Simulation summary

When a neutral Al-on-Nb antisite in NbCo2Al (P4/mmm) (32-atom cell) is calculated with LDA, the density of states within about 0.4 eV of the Fermi level is 0.798 states/eV per atom.
When a neutral nitrogen monovacancy (next to 6 Ti) in HfTi2N3 (P-3m1, trigonal) (24-atom supercell) is calculated with PBEsol, the density of states within about 0.4 eV of the Fermi level is 0.406 states/eV per atom.
We ran LDA on titanium-site magnesium in Ti2TaAlC2 (P6_3/mmc, hexagonal) (x_Mg = 25%) and found that its density of states within about 0.4 eV of the Fermi level is 0.436 states/eV per atom.
We ran r²SCAN on CsCl-type MgAu and found that its density of states within about 0.4 eV of the Fermi level is 0.265 states/eV per atom.
We ran PBE on a (10-10)-oriented WN surface (P6_3mc, hexagonal) (10.0 Å thick film) and found that its density of states within about 0.4 eV of the Fermi level is 0.586 states/eV per atom.
We ran PBE on CdSnSeTe (R3m, rhombohedral) and found that its density of states within about 0.4 eV of the Fermi level is 0.178 states/eV per atom.
When TaMoSe3Te (P3m1, trigonal) is calculated with PBE (remark: doubtful), the density of states within about 0.4 eV of the Fermi level is 0.434 states/eV per atom.
When a neutral Ba vacancy in BaTaO3 (Pm-3m) (35-atom cell) is calculated with r²SCAN, the density of states within about 0.4 eV of the Fermi level is 0.209 states/eV per atom.
When Mn3As2 (C2/m) is calculated with PBE, the density of states within about 0.4 eV of the Fermi level is 0.899 states/eV per atom, the spin polarisation near the Fermi level is -9.65 % and the largest spin moment on one atom is 2.899 μB. As measured, it has an ordered moment of 4.48 μB (for Mn, give or take 0.13, the largest of four Mn sites, at 3 K, by neutron diffraction, on a powder).
When Sr3Ca3Au2Zn2 (Amm2, orthorhombic) is calculated with PBE+D3, the density of states within about 0.4 eV of the Fermi level is 0.710 states/eV per atom.
We ran optB88-vdW on As substituting for Se (site 5 of 5) in Pt4SSe7 (Pm) (14.3% As) and found that its density of states within about 0.4 eV of the Fermi level is 0.246 states/eV per atom.
When MnVC2 (P-6m2, hexagonal) is calculated with PBE, the density of states within about 0.4 eV of the Fermi level is 0.448 states/eV per atom.
We ran PBE on delta-SnAu (P6_3/mmc, hexagonal) and found that its density of states within about 0.4 eV of the Fermi level is 0.365 states/eV per atom.
We ran AM05 on Hf3VO8 (C2/m, monoclinic) (remark: doubtful) and found that its density of states within about 0.4 eV of the Fermi level is 0.284 states/eV per atom and its spin polarisation near the Fermi level is 99.05 %.
We ran LDA on MgCo6P4 (P-6m2) and found that its density of states within about 0.4 eV of the Fermi level is 0.592 states/eV per atom.
When neutral boron in an interstitial position in HfTiGeSi3 (C2, monoclinic) (36-atom supercell) is calculated with PBE, the density of states within about 0.4 eV of the Fermi level is 0.296 states/eV per atom.
When fcc Cu is calculated with PBEsol, the density of states within about 0.4 eV of the Fermi level is 0.316 states/eV per atom, the shear modulus (Hill average) is 58.44 GPa, the Young's modulus (Hill average) is 156.8 GPa, the elastic constant C11 is 203.9 GPa, the elastic constant C12 is 145.6 GPa and the elastic constant C44 is 92.81 GPa. Experimentally, it has a shear modulus of 44.1 GPa (291 K), a Young's modulus of 125 GPa (fcc), a C11 of 168.4 GPa (single crystal, 300 K), a C12 of 122.1 GPa (single crystal, 298 K) and a C44 of 75.4 GPa (single crystal, 298 K, adiabatic).
We ran PBE on tin-site arsenic in ordered Sn0.125Ge0.625Si0.25 (P3m1, trigonal) (1/4 substitution) and found that its density of states within about 0.4 eV of the Fermi level is 0.133 states/eV per atom.
When HfZrTi6Si8 (Cmmm, orthorhombic) is calculated with PBEsol, the density of states within about 0.4 eV of the Fermi level is 0.566 states/eV per atom.
We ran PBE on Al3Ag (Pm-3m, cubic) and found that its density of states within about 0.4 eV of the Fermi level is 0.357 states/eV per atom, its Drude plasma energy (mean over directions) is 10.24 eV and its resistivity times mean free path, ρλ (mean over directions) is 6.724 10⁻¹⁶ Ω m².
We ran rSCAN on ZrN (Immm, orthorhombic) and found that its density of states within about 0.4 eV of the Fermi level is 0.326 states/eV per atom.
We ran r²SCAN on C substituting for N in ZrMoN2 (P-6m2) (1 in 18) and found that its density of states within about 0.4 eV of the Fermi level is 0.425 states/eV per atom.
When arsenic-site silicon in CuPt-ordered GaAs0.5Sb0.5 (R3m, rhombohedral) (1/7 substitution) is calculated with BLYP, the density of states within about 0.4 eV of the Fermi level is 0.134 states/eV per atom.
We ran PBEsol on SrZrB4C4 (P4/m, tetragonal) and found that its density of states within about 0.4 eV of the Fermi level is 0.115 states/eV per atom.